* Al6Si5 in #167, -0.8% equibiaxial strain in (0001): DFT (r2SCAN) cell volume per atom 19 Å3/atom
* GaKH2 in #63: TM (remark: doubtful) mh* (harmonic average over directions) 0.300 m₀
* Sb4Te4I3Cl in Cm: PET-OMat-S+D3(BJ) (machine-learned potential) (remark: without LO-TO splitting) highest optical phonon frequency at Γ 193 cm⁻¹
* Ru2LaSi2N in #139, -3% [110] uniaxial strain: HSE12s theoretical bandgap energy 0.0 eV
* VW3N4 in #156: DFT-PBEsol net magnetic moment μ 0.0 μB per atom
* HfHgCl6 in #148, ε = +4.5% along [0001], all other strain components zero: DFT-PBEsol E_strained − E_unstrained 6.783 meV per atom, uniaxial stress σ (positive in tension) 1.856 GPa
* Sn2HfS6 in #148: vdW-DF cell volume per atom 26 Å3/atom
* AlNbTiC in #164: PBEsol+DMFT largest paramagnetic-state d-shell local moment at long times 0.078 μ_B, maximum instantaneous local moment of a d shell 1.692 μ_B, QP mass enhancement 1.088
* ordered Rb0.5K0.5H in #160: AFQMC energy of cohesion 1.818 eV atom⁻¹
* VMoNbS6 in Cm: r2SCAN+D3(BJ) frequency of the lowest Γ-point optical mode (negative values denote imaginary frequencies) 122.8 cm⁻¹
* InB3N4 in P-43m, +2% biaxial strain in the (111) plane: SevenNet-0 (machine-learned potential) cell volume per atom 8 Å3/atom
* hafnium diantimonide (HfSb2) in #140: DFT (r2SCAN) ΔEf -0.5 eV atom⁻¹
* w-aluminium nitride, +2% [0001] uniaxial strain: PET-OMAD-S (machine-learned potential) cell volume per atom 11 Å3/atom; vs lab value: unstrained AlN (P63mc): volume 10.43 Å³/atom (diffraction)
* Ga3Sc2La in #123, +0.8% equibiaxial strain in (001): rev-vdW-DF2 electronic density of states near the Fermi level (within about 0.2 eV) 0.520 states/eV per atom, E_strained − E_unstrained 0.731 meV per atom, mean in-plane normal stress in the tension-positive convention 0.761 GPa
* TiBa2LiO6 in #225: MACE-MPA-0 (machine-learned potential) ΔEf -2.3 eV atom⁻¹
* CuRu4Nb3 in #139: SevenNet-l3i5 (machine-learned potential) ΔEf -0.2 eV atom⁻¹
* Sc6TeS12 in #148: hybrid DFT (HSE06) theoretical minimum direct band gap 0.536 eV
* ScSn in Cmcm: HISS (remark: without LO-TO splitting) highest optical phonon frequency at Γ 239 cm⁻¹
* Zn2Ca2SeTe3 in #8: DFT (LDA) theoretical minimum direct band gap 0.895 eV
* barium hexafluoroiridate(IV) (BaIrF6) in #166: DFT (LDA) theoretical bandgap energy 0.0 eV
* ZnAgSrSi2 in #119: DFT (r2SCAN) cell volume per atom 20 Å3/atom
* AlIn4P3Sb2 in #44, at p = 4 GPa: DFT (r2SCAN) theoretical minimum direct band gap 0.690 eV
* CuNiIrBa in #160, +1.6% equibiaxial strain in (0001): r2SCAN+rVV10 electronic density of states near the Fermi level (within about 0.2 eV) 0.558 states/eV per atom, average Fermi velocity 2.887 10⁵ m/s, E_strained − E_unstrained 9.782 meV per atom, mean in-plane normal stress in the tension-positive convention 4.612 GPa
* Ta4N3 in #139: PET-OMat-S (machine-learned potential) (remark: without LO-TO splitting) highest optical phonon frequency at Γ 627 cm⁻¹